Calculated properties

Within r2SCAN, Y4Pt3Ge4 (No. 12) is found to have a ΔE_f of -1.10 eV/atom.
In the lab, NaTaO3 (Pnma) shows a formation enthalpy of -1378 kJ/mol (orthorhombic perovskite, powder, 298 K, oxide melt solution calorimetry with thermochemical cycle). orthorhombic sodium tantalate (No. 62) was studied in PBE, where its ΔE_f equals -2.65 eV/atom.